Formula	Symmetry	System	Theory	Remark	Result	observed
AgPt2Mg6(10-10) slab	P-3m1	thickness t = 4.0 Å	GGA-PBEsol	doubtful	electronic DOS in a window of about ±0.2 eV centered on the Fermi energy 0.415 states/eV per atom	-
GeP	R-3m	isolated sheet, layer count 2	LDA	-	calculated E_gap 0.4 eV	bulk GeP (C2/m): band gap = 0.9 eV